DFT results

compound, space group, system, functional, remark, atomic volume [Å^3/atom], measured
InTe, Fm-3m, -, DFT (r2SCAN), -, 30.2, volume = 29.22 Å³/atom (diffraction)
CdAs2, I4122, -2.25% uniaxial strain along [110], DFT (r2SCAN), -, 25.1, -
cubic Cu3AsTe4, "P-43m, #215", P = 0.5 GPa, DFT-PBEsol, -, 25.6, -
Al3BAs4, Pmm2, -, SCAN, -, 20.3, -
trigonal Ca2MgO3, "P-3m1, #164", -, r²SCAN+D4, -, 12.2, -
rhombohedral Cd2Zn2S3Te, "R3m, #160", -2% (0001) biaxial strain, DFT (r2SCAN), -, 23.8, -
tetragonal V2Ni5Pd, "I4/mmm, #139", -, hybrid DFT (HSE06), -, 11.8, -
monoclinic In2Ga5N4As3, "Cm, #8", -, MACE-MPA-0 (machine-learned potential), -, 17.3, -
rhombohedral MgCdZn3S5, "R3m, #160", -, DFT-PBEsol, -, 20.9, -
monoclinic Cu4ZnAl, "C2/m, #12", -0.75% (100) biaxial strain, DFT (r2SCAN), doubtful: it relaxed to a cell whose proportions differ from the given one's by over 8%, 12.2, -
rhombohedral CdScAsS, "R3m, #160", -, DFT (r2SCAN), -, 26.9, -
cubic CsPN2, "Fd-3m, #227", -, PET-OMat-S (machine-learned potential), -, 14.2, -
Cs2SrZn2Se3S, Cm, -, r²SCAN+rVV10, -, 29.8, -
tetragonal TiNbCuAl5, "P4/mmm, #123", -, r²SCAN+rVV10, -, 15.4, -
tetragonal BaWSe4, "I41/amd, #141", +1% (001) biaxial strain, PET-OMat-S+D3(BJ) (machine-learned potential), -, 35.9, -
trigonal Ga6P2AsSb3, "P3m1, #156", +1.2% [0001] uniaxial strain, DFT-PBEsol, -, 24.8, -
triclinic Ta2AgCl12, "P-1, #2", -, rVV10, -, 25.3, -
orthorhombic Hf3ZrC2N2, "Cmmm, #65", -, DFT-PBEsol, -, 11.9, -
rhombohedral MgTiN2, "R-3m, #166", -, hybrid DFT (HSE06), -, 9.7, -
hexagonal SrCaNBr, "P63mc, #186", -, PET-MAD-S 1.6 (machine-learned potential), -, 22.5, -
orthorhombic Mg2PtAg, "Cmmm, #65", -, DFT-PBEsol, doubtful: it relaxed to a cell whose proportions differ from the given one's by over 8%, 16.3, -
MgH4O2BrCl, Cm, -, DFT-PBEsol, -, 14.6, -
monoclinic TeSe2, "C2, #5", -0.8% [010] uniaxial strain, rVV10, doubtful: it relaxed to a cell whose proportions differ from the given one's by over 8%, 29.2, -
rhombohedral GeBi2Te4, "R-3m, #166", -1.5% [0001] uniaxial strain, optPBE-vdW, -, 33.9, unstrained GeBi2Te4 (R-3m): volume = 29.61 Å³/atom (diffraction)
cubic Ba2RhTaO6, "Fm-3m, #225", -, DFT (r2SCAN), -, 13.3, -
tetragonal WPtRu, "P4/nmm, #129", -, DFT (r2SCAN), -, 14.9, -
cubic LiScAuGa, "F-43m, #216", -, MS2, -, 16.1, -
monoclinic CdSnS2, "C2/m, #12", -, DFT-PBEsol, -, 21.7, -
RhPt, P4/nmm, -, DFT (r2SCAN), -, 14.5, -
tetragonal LiLa2CuO2Se2, "P-4m2, #115", -, MACE-MPA-0 (machine-learned potential), -, 18.6, -
tetragonal Pd5CdAs, "P4/mmm, #123", -, DFT (r2SCAN), -, 16.1, -
rhombohedral Ge3Si5, "R3m, #160", +1.6% [0001] uniaxial strain, DFT (LDA), -, 20.6, -